| crystal | symmetry | case | experiment | functional | remark | result |
|---|---|---|---|---|---|---|
| Ba3La | Cmmm | - | - | PET-OMat-S (machine-learned potential) | - | V/N 54.9 Å3/atom |
| SrScAlTeSe3 | Aem2 | - | - | DFT (PBEsol) | - | V/N 28.3 Å3/atom |
| cubic BN | - | +2% uniaxial strain along [001], other dimensions held | - | r²SCAN+D3(BJ) | - | elastic strain energy 5.970 meV atom⁻¹; axial stress under uniaxial loading (tensile positive) 16.26 GPa |
| K2SrPb2Se4 | C2/m | - | - | r2SCAN meta-GGA | without LO-TO splitting | highest optical phonon frequency at Γ 179 1/cm |
| HfZrSnSe6 | P312 | -1.5% biaxial strain in the (0001) plane | - | rVV10 | - | V/N 26.0 Å3/atom |
| MoCu6Zn | P4/mmm | - | - | AM05 | - | electronic DOS in a window of about ±0.2 eV centered on the Fermi energy 0.709 states/eV per atom |
| SrPdAuSi2 | I-4m2 | - | - | MACE-MPA-0 (machine-learned potential) | - | V/N 19.5 Å3/atom |
| GaB2 | P6/mmm | - | - | r²SCAN-L | - | electronic DOS in a window of about ±0.4 eV centered on the Fermi energy 0.170 states/eV per atom |
| MgHfZrIn | P2/m | - | - | HSE06 hybrid DFT | - | calculated E_gap 0.00 eV |
| MgCu2SiOTe3 | Cm | - | - | HSE06 hybrid DFT | - | density ρ 5.258 g/cm3; nearest-neighbor distance averaged over all atoms 2.182 angstrom; unit-cell parameter a 8.250 angstrom; cell length b 8.212 angstrom; cell length c 6.671 angstrom; conventional-cell β 126.1 ° |
| delta′-NbN | P63/mmc | +1% biaxial strain in the (11-20) plane, other dimensions held | - | DFT (PBEsol) | - | lowest q = 0 optical phonon frequency ν_opt (minus sign if imaginary) 168.1 1/cm |
| La3YO | Pm-3m | at 1.5 GPa | - | HSE06 hybrid DFT | - | V/N 27.3 Å3/atom |
| AlCu | P6/mmm | +2.4% uniaxial strain along [1-100] | - | r2SCAN meta-GGA | - | lowest q = 0 optical phonon frequency ν_opt (minus sign if imaginary) 85.22 1/cm |
| SnGeSe4 | C2/m | -0.75% biaxial strain in the (100) plane | - | r²SCAN+D3(BJ) | without LO-TO splitting | highest optical phonon frequency at Γ 277 1/cm |
| SrCuNiZn2 | Cmcm | - | - | HSE06 hybrid DFT | without LO-TO splitting | highest optical phonon frequency at Γ 199 1/cm |
| ZrAu5Sb | P4/mmm | on the lattice of ZrPt5Sb | - | DFT (PBEsol) | - | electronic DOS in a window of about ±0.2 eV centered on the Fermi energy 0.461 states/eV per atom |
| HfTiAu2 | P4mm | -2.25% biaxial strain in the (001) plane | - | r2SCAN meta-GGA | - | electronic DOS in a window of about ±0.2 eV centered on the Fermi energy 0.481 states/eV per atom; ⟨vF⟩ 4.733 10⁵ m/s; elastic strain energy 10.98 meV atom⁻¹; mean in-plane stress σ∥ (positive = tensile) -4.192 GPa |
| LuSc3B8 | P6/mmm | - | - | PET-OMat-S (machine-learned potential) | - | B0 174 GPa |
| Mo3WO12 | P4 | - | - | r²SCAN+rVV10 | - | V/N 13.3 Å3/atom |
| Sr2AgMg | P4/mmm | on the lattice of Sr2AgZn | - | DFT (PBEsol) | - | ab-plane electron-phonon resistivity at 300 K 17.05 μΩ-cm; c-axis electron-phonon resistivity at 300 K 20.70 μΩ-cm; electron-phonon coupling constant λ 0.396; electronic mean free path at T = 300 K 7.338 nm |
| orthorhombic tridymite (SiO2) | C2221 | -2% uniaxial strain along [001] | unstrained SiO2 (P42/mnm): highest zone-centre phonon 966.2 cm⁻¹ (Raman) | DFT (PBEsol) | without LO-TO splitting | highest optical phonon frequency at Γ 1238 1/cm |
| Be2Cd2S3Te | R3m | - | - | DFT-LDA | doubtful: it includes the strain energy of another functional's geometry | E_f -0.61 eV atom⁻¹ |
| Au2Se2BrCl | P1 | - | - | TM | doubtful: it includes the strain energy of another functional's geometry | E_mix (ref. AuSeCl and AuSeBr, both P-1) 0.248 meV atom⁻¹ |
| Ta2NbAsP2 | Amm2 | -2% uniaxial strain along [001] | - | rev-vdW-DF2 | - | electronic DOS in a window of about ±0.2 eV centered on the Fermi energy 0.163 states/eV per atom; elastic strain energy 4.266 meV atom⁻¹; axial stress under uniaxial loading (tensile positive) -4.112 GPa |